Calculated properties

CaF2 (space group P63/mmc)
functional: HSE06
calculated bandgap: 8.18 eV
expt.: CaF2 (Fm-3m): band gap = 12.1 eV (bulk)

Y2Rh6Al3B (space group P-6m2)
functional: PBEsol+DMFT
calculated bandgap: 0.00 eV

CoCl3 (space group C2/m)
functional: GW (G0W0@HSE06)
calculated bandgap: 4.46 eV

Xe (space group Im-3m), at 2 GPa
functional: rVV10
calculated bandgap: 5.93 eV
expt.: Xe (solid, Fm-3m) at ambient pressure: band gap = 9.27 eV

Sc2Se2S (space group R3m)
functional: sX-LDA
calculated bandgap: 1.96 eV

Ca2MgSi2O7 (space group P-421m)
functional: DD-r2SCANH
calculated bandgap: 8.13 eV
expt.: optical gap = 7.0 eV (roughly, between 10 K and room temperature, from the excitation spectra of Eu²⁺)

BaTi2PbO6 (space group P4/mmm)
functional: HSE06
calculated bandgap: 3.13 eV

ScPb2TaO6 (space group P4/mbm)
functional: r2SCAN
calculated bandgap: 2.16 eV